Simulation summary

SevenNet-0 (machine-learned potential) run on Ga6N3P2As (Pm, #6) finished: ΔE_f = -0.15 eV atom⁻¹
r²SCAN run on ZnZrHfN (C2/m, #12), 2 + 2 superlattice finished: ΔE_f = -1.12 eV atom⁻¹
MACE-MPA-0+D3(BJ) (machine-learned potential) run on AuLa2LiO2TeS (Pmm2, #25), 1 + 1 superlattice finished: ΔE_f = -2.28 eV atom⁻¹
r²SCAN run on Heusler MnCo2Si (Fm-3m, #225) (remark: doubtful: it includes the strain energy of another functional's geometry) finished: ΔE_f = -0.52 eV atom⁻¹ [experimental value: formation enthalpy = -169.6 kJ/mol (powder, 298 K, high-temperature direct synthesis calorimetry)]
r²SCAN run on Ga2Ti4GeC (P-6m2, #187), 2 + 2 superlattice finished: ΔE_f = -0.59 eV atom⁻¹
r²SCAN run on InPdV2Nb2 (Cmm2, #35), 2 + 2 superlattice finished: ΔE_f = -0.15 eV atom⁻¹
GGA-PBEsol run on CrInFBr2 (P4/mmm, #123) finished: ΔE_f = -1.14 eV atom⁻¹
RPA@r2SCAN run on V2Ta Laves phase (Fd-3m, #227) (remark: doubtful: it includes the strain energy of another functional's geometry) finished: ΔE_f = -0.10 eV atom⁻¹
GGA-PBEsol run on ReB (I41/amd) finished: ΔE_f = -0.12 eV atom⁻¹
RPA@r2SCAN run on B11 TiAu (P4/nmm) finished: ΔE_f = -0.45 eV atom⁻¹
HSE run on AlScTe2 (P-6m2, #187), 2 + 2 superlattice finished: ΔE_f = -0.78 eV atom⁻¹
rev-vdW-DF2 run on InTi2 (Cmcm, #63) (remark: doubtful: it includes the strain energy of another functional's geometry) finished: ΔE_f = -0.15 eV atom⁻¹
GGA-PBEsol run on Ir2Rh4Al3Ga3 (Pmmm), 1 + 1 superlattice finished: ΔE_f = -0.82 eV atom⁻¹
vdW-DF3-opt2 run on SnAgPd2 (Fm-3m, #225) finished: ΔE_f = -0.38 eV atom⁻¹
PET-OMat-S (machine-learned potential) run on Ga2S2Te (I4_1md, #109) finished: ΔE_f = -0.57 eV atom⁻¹
SOGGA run on ordered GeAs0.5P0.5 (Aem2, #39), 4 + 4 superlattice finished: ΔE_f = -0.01 eV atom⁻¹
GGA-PBEsol run on L12 Cu3Pt finished: ΔE_f = -0.13 eV atom⁻¹ [experimental value: formation enthalpy = -43.2 kJ/mol, or -0.112 eV per atom]
LDA run on MnWTa2 (P4/mmm, #123) (remark: doubtful: it includes the strain energy of another functional's geometry) finished: ΔE_f = -0.11 eV atom⁻¹
HSE run on Fe3AlSiGe (Pmma), 2 + 2 superlattice (remark: doubtful: it includes the strain energy of another functional's geometry) finished: ΔE_f = 0.22 eV atom⁻¹
GGA-PBEsol run on GdTaO4 (P2/c) finished: ΔE_f = -3.34 eV atom⁻¹
WC run on ZnHgAs2P2 (R3m), 2 + 2 superlattice (remark: doubtful: it includes the strain energy of another functional's geometry) finished: ΔE_f = 0.18 eV atom⁻¹
MACE-MPA-0 (machine-learned potential) run on SnCsClBr2 (Amm2, #38) finished: ΔE_f = -1.45 eV atom⁻¹
GGA-PBEsol run on Mn3Fe3Ge2 (Pmmn), 2 + 2 superlattice (remark: doubtful) finished: ΔE_f = -0.14 eV atom⁻¹
GGA-PBEsol run on Ni2VHfGe2 (Pmm2, #25), 2 + 2 superlattice finished: ΔE_f = -0.48 eV atom⁻¹
rSCAN run on fluorite-type Al2Au finished: ΔE_f = -0.48 eV atom⁻¹ [experimental value: formation enthalpy = -30.2 kcal/mol, or -0.437 eV/atom (298 K)]
vdW-DF-C09 run on IrRu3 (P6_3/mmc, #194) (remark: doubtful: it includes the strain energy of another functional's geometry) finished: ΔE_f = -0.05 eV atom⁻¹
r²SCAN run on ZrTiTa2V4Ge4 (Pmm2), 1 + 1 superlattice finished: ΔE_f = -0.57 eV atom⁻¹
HSE run on Mg2C3 (C2/m) finished: ΔE_f = 0.18 eV atom⁻¹ [experimental value: Mg2C3 (Pnnm): formation enthalpy = 79.5 kJ/mol (298 K)]
r2SCAN+rVV10 run on MoNbS4 (R3m, #160), 2 + 2 superlattice finished: ΔE_f = -1.16 eV atom⁻¹
r²SCAN run on Hf4Au2AlIn (P4/nmm), 2 + 2 superlattice finished: ΔE_f = -0.40 eV atom⁻¹
MS1 run on VTiB2 (P2_1/c, #14), 2 + 2 superlattice (remark: doubtful: it includes the strain energy of another functional's geometry) finished: ΔE_f = -0.80 eV atom⁻¹
LDA run on rutile WO2 (P42/mnm) (remark: doubtful: it includes the strain energy of another functional's geometry) finished: ΔE_f = -2.29 eV atom⁻¹ [experimental value: WO2 (P21/c): formation enthalpy = -570 kJ/mol (298 K)]